formula & space group & case & experiment & method & remark & result \\
\hline
pyrochlore Lu2Ti2O7 & - & +0.5% strain applied along the [001] axis & - & DD-RSH-CAM & - & calculated direct gap Eg,dir 5.508 eV \\
CaCoSn & P4/nmm, #129 & - & - & MACE-MPA-0 (machine-learned potential) & without LO-TO splitting & highest optical phonon frequency at Γ 209 cm-1 \\
LaYO3 & C2/m, #12 & - & - & PET-OMat-S (machine-learned potential) & - & cell volume per atom 15.3 A^3/atom \\
Mo2Co & I4/mcm, #140 & - & - & PBEsol & - & cell volume per atom 13.6 A^3/atom \\
Cd5ZnSSe5 & R3 & -0.5% biaxial strain in the (0001) plane & - & HSE06 & - & a-axis length 7.349 angstrom; cell length c 20.93 angstrom; crystal density 5.365 g/cm3; mean nearest-neighbour (NN) spacing 2.531 angstrom; shortest center-to-vertex distance in the Cd coordination polyhedron 2.533 angstrom; maximum distance from Cd to its first-shell neighbors 2.663 angstrom \\
Zn4SeS3 & P-43m & - & - & PET-MAD-S 1.6 (machine-learned potential) & - & lattice thermal conductivity (κxx + κyy + κzz)/3 at 300 K 20.64 W/(m·K); average κL at 300 K (isotopically pure) 22.21 W/(m·K) \\
rhombohedral LaAlO3 & R-3c, #167 & -1.6% strain applied along the [0001] axis & unstrained LaAlO3 (R-3c): volume = 11.05 Å³/atom (diffraction) & r2SCAN & - & cell volume per atom 10.8 A^3/atom \\
Hf3TeSe & Cmcm, #63 & - & - & LDA (VWN) & doubtful: it includes the strain energy of another functional's geometry & alloy formation enthalpy from the I4/mmm parent compounds Hf3Te2 and Hf3Se2 11.76 meV atom⁻¹ \\
CaZr2Pt2 & I4/mmm, #139 & - & - & LDA & - & ΔEf -0.83 eV/atom \\
MgScHf & P3m1, #156 & - & - & optPBE-vdW & - & ΔEf 0.03 eV/atom \\
Zn2Sn2AsBi2Sb & P1, #1 & - & - & r2SCAN & - & average nearest-neighbor distance around Bi (CN = 4) 2.828 angstrom \\
ZnYAl4 & P-3m1, #164 & lattice fixed to that of MgYAl4 & - & vdW-DF3-opt2 & - & DOS near EF (about ±0.4 eV) 0.481 states/eV per atom \\
SrZn2O3 & Immm, #71 & - & - & PBEsol & - & wavenumber of the lowest-lying optical phonon at the Brillouin zone centre (negative if imaginary) 83.11 cm-1; relative permittivity εr (electronic contribution, averaged over directions) 4.639; static refractive index n(0) averaged over directions 2.154 \\
MgZnO2 & R3m & +2% biaxial strain in the (0001) plane & - & LDA & doubtful & hole conductivity effective mass (directional harmonic mean) 0.698 mₑ \\
Ga3Al2BAs6 & P3m1, #156 & +1.6% isotropic strain within the (0001) plane & - & HSE06 & - & calculated direct gap Eg,dir 0.581 eV; E_strained − E_unstrained 5.854 meV atom⁻¹; mean in-plane stress σ∥ (positive = tensile) 2.669 GPa \\
Ta2O5 & C2/m, #12 & +2% (100) biaxial strain, out-of-plane dimension fixed & - & r2SCAN+D3(BJ)-ATM+SOC & - & E_strained − E_unstrained 9.216 meV atom⁻¹; mean in-plane stress σ∥ (positive = tensile) 4.228 GPa \\